DFT results

ZnTe (space group P6<sub>4</sub>22, hexagonal) by GW (G0W0@r²SCAN) -> calculated minimum direct band gap 1.407 eV [lab value: ZnTe (cubic, F-43m): band gap = 2.28 eV (300 K, direct)]
antifluorite Mg<sub>2</sub>C, under uniaxial strain of +2% in the [111] direction by HSE06 -> calculated minimum direct band gap 2.238 eV, strain-induced change in total energy 2.395 meV atom⁻¹, uniaxial stress σ (positive in tension) 2.805 GPa
ZnHg<sub>4</sub>Se<sub>2</sub>Te<sub>3</sub> (space group I-4m2, tetragonal) by B3LYP -> calculated minimum direct band gap 0.275 eV
CrSi<sub>2</sub> (space group Fddd, orthorhombic), +3.38% [010]/[100] shear strain by HSE06 -> calculated minimum direct band gap 1.062 eV, median optical transition energy E<sub>med</sub> 4.158 eV, strain-induced change in total energy 7.909 meV atom⁻¹, shear stress 6.590 GPa [lab value: unstrained CrSi2 (P6222): smallest direct gap = 0.67 eV (optical absorption)]
Ba3Sc2Cu2O5S2 (space group I4/mmm), +1% biaxial strain in the (110) plane by HSE06 -> calculated minimum direct band gap 2.988 eV [lab value: unstrained Ba3Sc2Cu2O5S2 (I4/mmm): band gap = 3.27 eV (powder, diffuse reflectance)]
Ba<sub>4</sub>AsTe<sub>2</sub>I (space group I4/mmm, tetragonal), lattice fixed to that of Ba<sub>4</sub>SbTe<sub>2</sub>I by mBEEF -> calculated minimum direct band gap 1.506 eV
MnInSi (space group Pnma, orthorhombic), lattice fixed to that of MnAlSi by HSEsol -> calculated minimum direct band gap 1.736 eV
WMoO<sub>6</sub> (space group P3m1, trigonal) by HSE06 -> calculated minimum direct band gap 3.069 eV
K2CdTiO4 (space group I-4), +2.25% shear strain between [001] and [110] by DD-RSH-CAM -> calculated minimum direct band gap 6.824 eV
CuAu-ordered Ga<sub>2</sub>PAs (space group P-4m2, tetragonal), biaxial ε<sub>∥</sub> = +2%, (001) plane by LDA -> calculated minimum direct band gap 0.867 eV [lab value: GaP0.5As0.5 (alloy, F-43m): smallest direct gap = 2.04 eV (polycrystal, 1e+17 carriers per cm³, 300 K, electroreflectance)]
Pb<sub>7</sub>SnS<sub>8</sub> (space group Fm-3m, cubic) by GW (G0W0@r²SCAN) -> calculated minimum direct band gap 0.189 eV
C<sub>4</sub>H<sub>6</sub>N<sub>4</sub>O<sub>3</sub>S<sub>2</sub> (space group P-1, triclinic), pressure: 3 GPa by HSE06+D3 -> calculated minimum direct band gap 4.399 eV
Ca<sub>2</sub>CdPBi (space group Cmc2<sub>1</sub>, orthorhombic), under uniaxial strain of -2.25% in the [100] direction by HSE06 -> calculated minimum direct band gap 0.644 eV, strain-induced change in total energy 3.871 meV atom⁻¹, uniaxial stress σ (positive in tension) -1.964 GPa
CS<sub>2</sub> (space group P4<sub>2</sub>/mnm, tetragonal) by evGW0@r²SCAN -> calculated minimum direct band gap 5.861 eV
NaNbO<sub>3</sub> (space group P4mm, tetragonal) by HSE06 -> calculated minimum direct band gap 4.078 eV [lab value: NaNbO3 (Pbcm): smallest direct gap = 4.45 eV (295 K, spectroscopic ellipsometry)]
Mg<sub>3</sub>In<sub>2</sub>O<sub>6</sub> (space group R3m, rhombohedral) by evGW@r²SCAN -> calculated minimum direct band gap 3.882 eV
MgCu<sub>2</sub>F<sub>12</sub> (space group P-4m2, tetragonal) by PBE0 -> calculated minimum direct band gap 2.346 eV
KLaZr<sub>2</sub>O<sub>6</sub> (space group Amm2, orthorhombic) by HSE06 -> calculated minimum direct band gap 5.141 eV
Si<sub>2</sub>H<sub>2</sub>Cl<sub>4</sub> (space group P2<sub>1</sub>/c, monoclinic) by HISS+SOC -> calculated minimum direct band gap 6.412 eV
CaAt2 (space group P-3m1), +1% biaxial strain in the (0001) plane by CAM-B3LYP -> calculated minimum direct band gap 6.477 eV
Si<sub>2</sub>CO<sub>6</sub> (space group C2, monoclinic), biaxial ε<sub>∥</sub> = +1.5%, (001) plane by LDA -> calculated minimum direct band gap 6.153 eV
Ag2ScAlS2Te2 (space group C2), constrained to the Ag2AlGaS2Te2 lattice by evGW@r²SCAN -> calculated minimum direct band gap 2.700 eV
87R-SiC, biaxial ε<sub>∥</sub> = -1.2%, (11-20) plane by r²SCAN+D3(BJ) -> calculated minimum direct band gap 3.501 eV [lab value: unstrained SiC (3C, F-43m): smallest direct gap = 5.8 eV (X5v-X1c critical point transition, assigned with band calculation, reflectivity)]
K<sub>2</sub>CaH<sub>4</sub> (space group I4/mmm, tetragonal) by DD-PBE0 -> calculated minimum direct band gap 6.024 eV